Computed values

Ti2W3 (space group Fmmm) was studied in PBE, where its density of states within about 0.2 eV of the Fermi energy equals 1.151 states/eV per atom.
Within SevenNet-0 (machine-learned potential), LaFeGe (space group P-62m) is found to have a bulk modulus K of 56 GPa.
Within HSE06@PBE, CsAu3O2 (space group P-3m1) is found to have a calculated direct band gap of 2.943 eV.
Within LDA, hcp Fe (space group P63/mmc) (remark: doubtful) is found to have an energy relative to bcc of -184.2 meV per atom.
tetragonal silver thiogallate ((001)-plane biaxial strain: -2%) was studied in PET-OMAD-S+D3(BJ) (machine-learned potential), where its strain energy per atom equals 3.519 meV per atom and its mean in-plane stress σ∥ (positive = tensile) equals -1.381 GPa.
Within r2SCAN, Sc2PCl3 (space group P4/mmm) is found to have a density of states within about 0.2 eV of the Fermi energy of 0.259 states/eV per atom.
Si3GeO8 (space group R-3) was studied in rev-vdW-DF2, where its calculated direct band gap equals 2.793 eV.
NbW (space group Cmmm) (-0.75% uniaxial strain along [010]) was studied in PBE (remark: without LO-TO splitting), where its highest phonon wavenumber at q = 0 (without LO–TO splitting) equals 225 1/cm.
A sheet of InGaS2 (in-plane strain: +2%, biaxial) was studied in PET-MAD-S 1.6 (machine-learned potential), where its strain energy per atom equals 6.815 meV per atom and its mean in-plane 2D stress (positive = tensile) equals 1.728 N/m.
RbInHf2O6 (space group I-42m) (at 4 GPa) was studied in TPSS, where its calculated direct band gap equals 1.720 eV.
TlCuO (space group Cmcm) was studied in PBE (remark: doubtful: it relaxed to a cell whose proportions differ from the given one's by over 8%; without LO-TO splitting), where its highest phonon wavenumber at q = 0 (without LO–TO splitting) equals 584 1/cm.
Within BLYP, Fe3Co3Si2 (space group R3m) ((0001)-plane biaxial strain: +0.5%) is found to have a density of states within about 0.2 eV of the Fermi energy of 0.494 states/eV per atom, an electron spin polarization in an energy window around EF of -14.68 % and a maximum spin magnetic moment on a single atom of 2.728 Bohr magnetons.
ScYO3 (space group R3c) (on the lattice of ScBiO3) was studied in MACE-MPA-0+D3(BJ) (machine-learned potential), where its lowest ω_opt(Γ) (< 0 if imaginary) equals 147.2 1/cm.
wurtzite InP (space group P63mc) was studied in PBE, where its conduction-band effective mass equals 0.04 m_e. When InP (P63mc) is measured, the electron mass is 0.078 m_e (nanostructure, along c, magneto-photoluminescence up to 29 T).
Within r2SCAN, Bi2SbTe3 (space group P-3m1) (remark: doubtful) is found to have a density of states within about 0.2 eV of the Fermi energy of 0.604 states/eV per atom.
Within PBEsol, Pb3S2Se (space group P-3m1) is found to have a lowest ω_opt(Γ) (< 0 if imaginary) of 45.62 1/cm.
SiGe (space group R3m) was studied in PBEsol, where its density equals 3.930 g cm⁻³, its ⟨dNN⟩ equals 2.383 angstrom, its cell length a equals 3.921 angstrom, its c equals 47.95 angstrom and its avg. NN distance at the Si site (4 neighbors) equals 2.389 angstrom.
AgCu3O2 (space group R-3m) was studied in PBEsol, where its cell length a equals 5.604 angstrom, its density equals 6.643 g cm⁻³ and its ⟨dNN⟩ equals 1.887 angstrom.
Within Stillinger-Weber (force field), zinc-blende ZnS (space group F-43m) (at a pressure of 6 GPa) is found to have a volume of 18.8 Å³/atom. Experiment gives ZnS (F-43m) at ambient pressure a volume of 19.84 Å³/atom (diffraction).
Within LDA, PtSTe (space group P-6m2) (on the lattice of TaSTe) is found to have a density of states within about 0.2 eV of the Fermi energy of 0.626 states/eV per atom.
WMo7N8 (space group P2/m) (+3% uniaxial deformation along [100]) was studied in PBE, where its largest N–ligand distance in the first coordination shell equals 2.238 angstrom and its mean strain normal to the load axis equals -0.681 %.
Sr2TiSnO6 (space group P4/mmm) (P4/mmm configuration, 67% heteroatomic pairs) was studied in r²SCAN0, where its calculated bandgap energy equals 5.62 eV.
Within LDA, YGaN2 (space group I4_1/amd) (remark: without LO-TO splitting) is found to have a highest phonon wavenumber at q = 0 (without LO–TO splitting) of 644 1/cm.
Within BLYP, a sheet of Nb2ReS6 is found to have a workfunction of 5.37 eV.
Within PBE, BaSrTi2O6 (space group Fm-3m) (+2.25% shear strain between [001] and [110]) is found to have a calculated bandgap energy of 1.69 eV. Experiment gives BaSrTi2O6 (alloy, Pm-3m) a band gap of 3.46 eV (film, optical absorption edge).
Within LDA, Bi2Sb2STe5 (space group Pm) (remark: doubtful: it includes the strain energy of another functional's geometry) is found to have a formation energy from the elements of -0.17 eV per atom.
Within GFN1-xTB (tight binding), Co4GeSi3 (space group R3) (at 16 GPa) (remark: without LO-TO splitting) is found to have a highest phonon wavenumber at q = 0 (without LO–TO splitting) of 485 1/cm.
Within HSEsol, TiReTe4 (space group P-6m2) (at a pressure of 3 GPa) is found to have a maximum spin magnetic moment on a single atom of 0.700 Bohr magnetons.
rock-salt AgCl (space group Fm-3m) was studied in PBEsol, where its conduction-band effective mass equals 0.26 m_e. Experiment gives it an electron mass of 0.431 m_e (polaron mass, low temperature, cyclotron resonance).
Ni4SiGe3 (space group Pmn21) (+1.5% uniaxial strain along [001]) was studied in PET-OMat-S (machine-learned potential), where its strain energy per atom equals 0.885 meV per atom and its uniaxial stress σ (positive in tension) equals 1.424 GPa.
Within MACE-MPA-0 (machine-learned potential), MgCdZn4O6 (space group P2/m) ((001)-plane biaxial strain: -1.6%) is found to have a volume of 10.5 Å³/atom.
cubic spinel zinc indate was studied in LDA, where its volume equals 12.3 Å³/atom.